DFT results

portlandite (Ca(OH)2) was studied in a hybrid's calculation of manganese's light (HSE06 ΔSCF on r2SCAN+U's structure, scaled to measurement), where its Mn²⁺ emission energy equals 1.627 eV.

Mercury on the zinc site in ZnTeO4 [P2/c, monoclinic] was studied in the study of a defect (r2SCAN, against HSE06's band edges), where its defect formation enthalpy at mid-gap EF under the growth conditions most favourable to the defect equals 1.03 eV.